DFT results

We ran PET-OMAD-S (machine-learned potential) on Sc₂InN₃ (space group #12) and found that its mean atomic volume is 11.6 Å³/atom. When SiGa (space group #216) is calculated with SCAN, the calculated E_gap is 0.00 eV. Experiment gives unstrained Tl3AsSe3 (R3m) a volume of 28.50 Å³/atom (diffraction). When Tl₃AsSe₃ (space group #160) (ε_biax = +2% in the (101̄0) plane) is calculated with WC, the mean atomic volume is 28.9 Å³/atom. We ran PBE on LiLaTe2O8 (space group I-4) and found that its electron effective mass m* is 0.49 mₑ. In the lab, unstrained RuO2 (P42/mnm) shows a volume of 10.45 Å³/atom (diffraction). We ran GFN1-xTB (tight binding) on RuO2 (space group P42/mnm) (-1.2% biaxial strain in the (001) plane) and found that its mean atomic volume is 10.4 Å³/atom. When Cu₂Cd₃P₁₀ (space group #160) (uniaxial [11̄00] strain of -1%) is calculated with WC (remark: doubtful), the electron effective mass m* is 0.23 mₑ. When Ga₂Al₂Sb₃P (space group #156) ((0001) in-plane biaxial strain of +3%, no out-of-plane cell relaxation) is calculated with PBEsol, the mean NN distance is 2.588 Å, the shortest center-to-vertex distance in the Al coordination polyhedron is 2.573 Å and the maximum distance from Al to its first-shell neighbors is 2.711 Å. We ran Stillinger-Weber (force field) on CdZn3Te4 (space group Cm) (-0.75% biaxial strain in the (001) plane) and found that its energy relative to the unstrained structure is 0.824 meV per atom and its average in-plane normal stress (+ tensile, − compressive) is -0.592 GPa. When TiSnSi2O8 (space group P3) (P3 order with 88% unlike pairs) is calculated with PBE, the ρ is 2.332 g/cc, the mean NN distance is 1.677 Å, the lattice constant a is 5.565 Å and the c-axis length is 18.62 Å. When TiNb₅W₂C₄ (space group #6) is calculated with PBE, the N(E) within ~0.4 eV of EF is 0.429 states/eV per atom. When SrCaTi₂O₆ (space group #121) (ε_biax = -3.6% in the (001) plane) is calculated with MACE-MPA-0 (machine-learned potential), the mean atomic volume is 11.4 Å³/atom. When Ga₃Al₂NAs₄ (space group #160) is calculated with MACE-MPA-0 (machine-learned potential), the wavenumber of the lowest-lying optical phonon at the Brillouin zone centre (negative if imaginary) is 42.47 cm^-1. When 4H-Ge (ε_biax = +3% in the (0001) plane) is calculated with Tersoff (force field), the energy relative to the unstrained structure is 21.97 meV per atom and the average in-plane normal stress (+ tensile, − compressive) is 4.915 GPa. We ran PBEsol on TiAgAl (space group #156) and found that its C44 is 30.11 GPa, its νH is 0.353, its longitudinal acoustic velocity (polycrystalline average) is 5.100 km/s, its transverse sound velocity vt of the polycrystalline aggregate is 2.428 km/s and its Debye temperature from elastic constants is 321.2 K. We ran PBEsol+SOC on HfZr₃O₈ (space group #115) (ε_biax = -1.6% in the (001) plane) and found that its calculated E_gap is 4.17 eV. When BaTiO3 (P4mm) is measured, the smallest direct gap is 3.05 eV (298 K, optical absorption). We ran HSE06 on tetragonal BaTiO₃ and found that its calculated minimum direct band gap is 3.610 eV. When TaVO5 (space group P21/m) (+1% uniaxial strain along [100], other dimensions held) is calculated with PBE, the electron effective mass m* is 2.37 mₑ. In the lab, unstrained Mn3TeO6 (R-3) shows a volume of 12.11 Å³/atom (293 K, diffraction). We ran PBE on Mn3TeO6 (space group R-3) (-2% biaxial strain in the (0001) plane) (remark: not the ground state) and found that its mean atomic volume is 12.3 Å³/atom. Experimentally, InN (F-43m) has a highest zone-centre phonon of 457 cm⁻¹ (film, Raman scattering). We ran WC on rock-salt InN (space group #225) (remark: without LO-TO splitting) and found that its highest optical phonon frequency at Γ is 274 cm^-1. When WMo (space group Cmmm) is calculated with PBE, the maximum distance from W to its first-shell neighbors is 2.746 Å. When TiMoN₂ (space group #164) (at the lattice parameters of ZrMoN₂) is calculated with r²SCAN (remark: doubtful), the N(E) within ~0.2 eV of EF is 0.307 states/eV per atom. When L12 ScGa3 (space group Pm-3m) is calculated with PBE (remark: without LO-TO splitting), the highest optical phonon frequency at Γ is 239 cm^-1. We ran LDA on In₂O (space group #224) and found that its wavenumber of the lowest-lying optical phonon at the Brillouin zone centre (negative if imaginary) is -96.30 cm^-1. When α-LiBi is calculated with PBEsol (remark: without LO-TO splitting), the highest optical phonon frequency at Γ is 270 cm^-1.